L21 Fe₂VSn; LAK; m_spin(Fe) 3.07 Bohr magnetons; m_spin(V) 1.85 Bohr magnetons
rutile FeF₂ (#136); PBE+D3 (remark: D3 may have made this false); m_spin(Fe) 3.30 Bohr magnetons; vs expt.: ordered moment = 4 μB (for Fe, 23 K)
fayalite (Fe₂SiO₄); r2SCAN+U; m_spin(Fe) 3.49 Bohr magnetons; vs expt.: ordered moment = 4 μB (for Fe, 4.2 K, Fe II site)
jamesonite Pb₄FeSb₆S₁₄; r2SCAN0; m_spin(Fe) 3.56 Bohr magnetons
B20 FeGe (P213); PBE0; m_spin(Fe) 2.87 Bohr magnetons; vs expt.: ordered moment = 1 μB (for Fe)
spinel FeCr₂S₄ (#227); HSE06; m_spin(Fe) 3.45 Bohr magnetons; m_spin(Cr) 2.80 Bohr magnetons; vs expt.: ordered moment = 3.69 μB (for Fe, 4 K, neutron powder diffraction), ordered moment = 2.64 μB (for Cr, at 4 K, by neutron diffraction, on a powder)
orthoferrite TmFeO₃; r²SCAN (remark: 4f moments left out); m_spin(Fe) 3.79 Bohr magnetons
As2 Fe2 Sr1 (#139); optB88-vdW; m_spin(Fe) 1.77 Bohr magnetons; vs expt.: ordered moment = 0.94 μB (for Fe)